First-principles data

SiGe (I-4m2), +3% uniaxial strain along [110]
functional: r2SCAN
atomic volume: 22 Å³/atom

LaPd2Ga3 (P6/mmm)
functional: PET-OMat-S (machine-learned potential)
lowest optical phonon frequency at Γ (imaginary shown as negative): 43.75 cm^-1

LiGa3 (Pm-3m)
functional: MACE-MPA-0 (machine-learned potential)
Voigt–Reuss–Hill shear modulus: 14.95 GPa
aggregate Young's modulus Y (VRH): 40.06 GPa
elastic tensor component C11: 62.66 GPa
elastic tensor component C12: 31.13 GPa
elastic tensor component C44: 14.43 GPa
νH: 0.340

HfSiO₄ (Cmmm), +1.5% shear strain between [010] and [100]
functional: PBEsol
lowest optical phonon frequency at Γ (imaginary shown as negative): 142.7 cm^-1
one-third of the trace of the high-frequency dielectric tensor: 4.321
measured: unstrained HfSiO4 (phase not stated): electronic permittivity = 3.8

CuCo2Ni (P4/mmm)
functional: EAM (force field)
lowest optical phonon frequency at Γ (imaginary shown as negative): 198.6 cm^-1

RuO₂ (P4₂/mnm), -2.4% biaxial strain in the (001) plane
functional: MACE-MPA-0 (machine-learned potential)
strain-induced change in total energy: 9.810 meV per atom
average of the two in-plane principal stresses (tension taken as positive): -6.334 GPa

PtSTe (P3m1)
functional: LDA
atomic volume: 21 Å³/atom

MgSn₅O₆ (P4mm)
functional: HSE06@PBE
calculated lowest direct bandgap: 2.111 eV

TiPBr (P-6m2), -1.5% biaxial strain in the (0001) plane
functional: PBE0
remark: doubtful: the step to a band edge, which was taken from another method's bands, may not hold here
calculated lowest direct bandgap: 1.637 eV

CaHfAg2Sn4 (P4/mmm), -1% uniaxial strain along [110]
functional: PBEsol
DOS within ~0.2 eV of EF: 0.419 states/eV per atom
strain-induced change in total energy: 0.757 meV per atom
uniaxial tensile stress (negative in compression): -1.005 GPa

CdMg2ZnS3Se (Cm), -2.4% biaxial strain in the (001) plane
functional: PBEsol+D3(BJ)
average electron effective mass: 0.20 mₑ

NaCl-type LaAs, +1.5% biaxial strain in the (001) plane
functional: vdW-DF-cx
atomic volume: 30 Å³/atom
measured: unstrained LaAs (Fm-3m): volume = 28.72 Å³/atom (diffraction)

SrZrO₃ (Cmcm)
functional: PBE
calculated band gap: 3.6 eV

Al3AsSb2 (P3m1), +1.5% biaxial strain in the (11-20) plane
functional: LDA
strain-induced change in total energy: 4.689 meV per atom
average of the two in-plane principal stresses (tension taken as positive): 1.871 GPa

CdTeMoO₆, 2D form, +1.5% uniaxial strain in its plane, at right angles to a shortest lattice vector
functional: PET-OMat-S (machine-learned potential)
strain-induced change in total energy: -0.476 meV per atom
uniaxial stress (tension positive): 0.087 N/m

Mn₆RuPdN₂ (P4/mmm), -0.75% biaxial strain in the (001) plane
functional: PBEsol
remark: doubtful
DOS within ~0.2 eV of EF: 0.772 states/eV per atom
spin polarization around the Fermi energy: 14.56 %
largest local spin magnetic moment μ_spin: 3.279 Bohr magnetons

Li2HgGeO4 (C2221)
functional: PBE
atomic volume: 13 Å³/atom

Li₂TaNbO₆ (P4mm)
functional: PBE0@PBE
calculated lowest direct bandgap: 5.279 eV

chalcopyrite AgAlS₂
functional: HSE06@PBE
calculated lowest direct bandgap: 3.161 eV
measured: band gap = 3.19 eV (single crystal, 300 K, thermoreflectance)

CsNa₇Mn₂O₆ (C2/m)
functional: PBE+U
largest local spin magnetic moment μ_spin: 4.440 Bohr magnetons

GeTi₃O₈ (P312)
functional: PBEsol
remark: doubtful
directional harmonic mean hole mass ⟨1/mh*⟩⁻¹: 1.720 mₑ

GeSi₂O₆ (C2), +1% uniaxial strain along [001]
functional: rigid-ion Morse (force field)
strain-induced change in total energy: 0.325 meV per atom
uniaxial tensile stress (negative in compression): 0.758 GPa

AlB₂P₃ (P-6m2)
functional: PBE+D3(BJ)
DOS within ~0.4 eV of EF: 0.241 states/eV per atom

In₂PAs (P-4m2)
functional: HSE03
calculated lowest direct bandgap: 0.686 eV

ilmenite MgSnO₃
functional: HSE06@PBE
calculated lowest direct bandgap: 4.604 eV

Pb2ZrTiO6 (Pmm2), started as Pmm2
functional: SevenNet-0 (machine-learned potential)
remark: without LO-TO splitting
highest-frequency Γ mode without LO–TO splitting: 714 cm^-1

NbN (I4₁md)
functional: LDA
elastic tensor component C33: 678.8 GPa
elastic tensor component C44: 235.3 GPa

Co₃CuIn₂ (P-6m2), at 12 GPa
functional: WC
magnetization M: 0.5 μB/atom

SiO₂ (P2₁2₁2₁)
functional: PBE+D3
atomic volume: 13 Å³/atom
measured: volume = 15.57 Å³/atom (diffraction)

Mn₃FeNi₄ (P4/mmm), -2% biaxial strain in the (001) plane
functional: PBEsol
DOS within ~0.2 eV of EF: 0.902 states/eV per atom
spin polarization around the Fermi energy: -18.06 %
largest local spin magnetic moment μ_spin: 3.338 Bohr magnetons
strain-induced change in total energy: 1.718 meV per atom
average of the two in-plane principal stresses (tension taken as positive): -1.028 GPa

Zr2PdNi (P4/mmm)
functional: PET-OMat-S (machine-learned potential)
elastic tensor component C11: 112.2 GPa
elastic tensor component C12: 133.0 GPa
elastic tensor component C13: 131.5 GPa
elastic tensor component C33: 167.8 GPa
elastic tensor component C44: 26.61 GPa

Ca₂ScNbO₆ (P4/mmm)
functional: PBEsol
remark: doubtful
directional harmonic mean hole mass ⟨1/mh*⟩⁻¹: 0.712 mₑ